TiSiGe (100) surface (#43), t_film = 3.7 Å by DFT-LDA → WF 4.0 eV
TiHfCN (110) surface (#123), t_film = 4.4 Å by DFT (PBE) → WF 2.8 eV
MoTe2 (P21/m), sheet, 2 layers by DFT-LDA → WF 4.7 eV [experiment: MoTe2 (1T' (monoclinic), P21/m): work function 4.5 eV (film, UPS)]
AgNiCuAl (110) surface (#99), t_film = 6.2 Å by DFT (PBEsol) → WF 4.6 eV
FeTe₂, thin (010)-oriented layer, roughly 9 angstroms thick by DFT (PBE) → WF 4.7 eV
PdCdO₃ (010) surface (#9), t_film = 7.1 Å by HSE06 hybrid DFT → WF 6.9 eV
MoTiC₂ (112̄0) surface (#187), t_film = 7.1 Å by DFT (PBE) → WF 4.0 eV
HfZr₂TiN₂ (010) surface (#38), t_film = 7.7 Å by vdW-DF-C09 → WF 2.8 eV
In, thin (001)-oriented layer, ~7 Å thick, outermost In replaced by Ag by DFT (PBEsol) → WF 4.1 eV
CoFe (112̄0) surface (#187), t_film = 6.2 Å by r2SCAN meta-GGA → WF 4.2 eV
NaCrSSe (112̄0) surface (#160), t_film = 3.7 Å by DFT (PBE) → WF 4.0 eV
WC-type NbN (112̄0) surface, t_film = 4.4 Å by DFT (PBEsol) → WF 3.9 eV [experiment: NbN (phase not stated): work function 3.92 eV]